Calculated properties

## Ni₂IrGa₂ [Immm]
LDA results
crystal density: 12.34 g/cm3
D(E_F): 0.47 per eV per atom

## LiIrSe₂ [P3m1]
r²SCAN results
crystal density: 7.42 g/cm3
E_compound − E_competing phases: 92 meV atom⁻¹
atomization energy per atom: 4.11 eV atom⁻¹

## co-doped SiGe alloy (Ge fraction: 30%, Ga doping: 10^19.25/cm³, P doping: 10^16/cm³, growth: 900 °C in 10^0 bar hydrogen, post-growth anneal: 625 °C)
VASP (PBEsol with hybrid band edges) results
log₁₀ of the hole density in cm⁻³: 19.25
acceptor level E_A: 0.0326 eV
solid solubility as log10(atoms/cm³): 19.95
chemical potential excess over saturation: -0.326 eV

## Ti₂Ag₂N [P3̄m1]
PBEsol results
enthalpy of formation: -0.83 eV atom⁻¹

## U₂SbAs₃ [P4̄m2]
r²SCAN results
cell volume per atom: 23.4 Å³/atom

## cubic Pb₂MgTeO₆
HSE06 results
calculated bandgap energy: 4.17 eV

## ThBi₂ [P4/nmm]
r2SCAN+rVV10 results
cell volume per atom: 31.7 Å³/atom
experiment: volume = 31.27 Å³/atom (diffraction)

## NiPt₂Zn₃Sb₃ [P3m1]
PBE results
cell volume per atom: 19.5 Å³/atom

## CsLaRh₄As₄ [P4mm]
r2SCAN+rVV10 results
remark: the magnetic order is undecided
maximum atomic magnetic moment μ_max: 0.29 μ_B
magnetization: 0.03 T
absolute spin polarisation at the Fermi level: 11 %
energy of the lowest non-ferromagnetic order relative to the ferromagnetic state: -0.1 meV per magnetic atom

## B2 PdBe [Pm3̄m], (210)-oriented surface
PBE results
vacuum work function: 4.58 eV

## ThU₃Al₈ [R3m]
r²SCAN results
cell volume per atom: 20.2 Å³/atom

## Cs₂TaVO₆ [P2₁]
r²SCAN results
cell volume per atom: 19.2 Å³/atom

## NdTmSiO5 [C2/c]
r²SCAN results
enthalpy of formation: -3.64 eV atom⁻¹

## BiBr₃ [C2/m]
optB86b-vdW results
enthalpy of formation: -0.73 eV atom⁻¹
experiment: BiBr3 (P21/c): formation enthalpy = -276.1 kJ/mol (298 K)

## SrTh2Pt3 [Cmcm], (010) surface
PBE results
surface energy per unit area: 0.38 J m⁻²

## GeO [P2₁/c]
r²SCAN results
cell volume per atom: 16.5 Å³/atom

## half-Heusler YbPdSb
r2SCAN+rVV10 results
maximum atomic magnetic moment μ_max: 0.48 μ_B
magnetization: 0.00 T
absolute spin polarisation at the Fermi level: 0.0 %
energy of the lowest non-ferromagnetic order relative to the ferromagnetic state: -2 meV per magnetic atom
experiment: ordered moment = 1.3 μB (for Yb, 0.05 K, 170Yb Mössbauer spectroscopy)

## MgInAlO₄ [C2/m]
a learned potential, on slabs that it relaxed and DFT didn't results
area-weighted surface energy of the Wulff shape (MLIP-relaxed slabs, no DFT relaxation): 1.03 J m⁻²
surface area share of the dominant form in the equilibrium morphology (slabs relaxed by ML potential, not DFT): 45 %
flatness of the Wulff construction from slabs optimized with a machine-learned interatomic potential and not with DFT: 1.45
Wulff shape elongation (MLIP-relaxed slabs, no DFT relaxation): 1.07
sphericity of the equilibrium crystal shape from slabs relaxed with a machine-learning potential rather than DFT: 0.82

## CdHfO3 [R-3]
r2SCAN, of the electrons alone results
index of refraction: 2.071
Δn: 0.082

## Ba₂Cu₂ThTe₅ [C2/m]
r2SCAN+rVV10 results
enthalpy of formation: -1.32 eV atom⁻¹

## BaAsS₃ [P2₁/c]
r2SCAN+rVV10 results
enthalpy of formation: -1.14 eV atom⁻¹

## CuNb2PS2 [P63mc]
r²SCAN results
crystal density: 5.87 g/cm3
atomization energy per atom: 5.35 eV atom⁻¹
D(E_F): 0.19 per eV per atom

## monazite-type BiPO4 [P21/c]
r2SCAN+rVV10 results
cell volume per atom: 12.2 Å³/atom
experiment: BiPO4 (P21/m): volume = 13.44 Å³/atom (diffraction)

## BaLaAu2Ge2 [P-3m1]
PBE results
total magnetic moment per atom: 0.00 μB per atom